DFT results

spinel CdGa2O4; r²SCAN (remark: doubtful: it includes the strain energy of another functional's geometry); formation enthalpy: -1.88 eV atom⁻¹ [experiment: formation enthalpy -2.008 eV/atom (298 K)]
tetragonal K4SrSe2F2 (P4/mmm), +1.2% uniaxial strain along [001]; SevenNet-l3i5+D3(BJ) (machine-learned potential); volume: 38.9 Å³/atom
HgBe3S3Se (P3m1); MACE-MPA-0 (machine-learned potential); volume: 18.0 Å³/atom
rhombohedral MgGeN2 (R-3m); LDA; harmonic mean of the directional hole effective masses: 0.692 mₑ
HfSSe, sheet, +0.8% biaxial strain in its plane; PW91 (remark: doubtful); ionization potential: 5.96 eV
TiW (Cmmm); PET-OMat-S (machine-learned potential); frequency of the lowest Γ-point optical mode (negative values denote imaginary frequencies): 141.7 1/cm
tetragonal YBiSbO4Br (I4/mmm); GGA-PBEsol; computed smallest direct gap: 1.534 eV
rutile-type SiO2; HSE; computed energy band gap: 7.50 eV [experiment: optical gap 8.75 eV (single crystal, 290 K, optical absorption threshold)]
tetragonal LaFeAl2O6 (P4/mmm); MACE-MPA-0 (machine-learned potential); volume: 10.6 Å³/atom
tetragonal CaZn2Ga2 (P4/nmm); GGA-PBE; electronic DOS in a window of about ±0.2 eV centered on the Fermi energy: 0.326 states/eV per atom
gamma′-TiCo3; r²SCAN (remark: doubtful); volume: 11.5 Å³/atom [experiment: volume 11.38 Å³/atom (diffraction)]
orthorhombic ordered TaAs0.5P0.5 (Imm2), +1.5% uniaxial strain along [100]; GGA-PBEsol (remark: doubtful); electronic DOS in a window of about ±0.2 eV centered on the Fermi energy: 0.141 states/eV per atom
zinc-blende GaSb (F-43m); LDA; volume: 27.6 Å³/atom
orthorhombic Ga3PSb2 (C2221); GGA-PBE; ΔE relative to the I-4m2 configuration: -23.96 meV atom⁻¹
orthorhombic In2TeO (Ima2), at 1 GPa; GGA-PBEsol; density: 5.858 g/cm³; mean distance to the closest neighbouring atom: 2.400 Å; avg. NN distance at the O site (2 neighbors): 2.105 Å
hexagonal AcN (P63mc); r²SCAN; frequency of the lowest Γ-point optical mode (negative values denote imaginary frequencies): 64.71 1/cm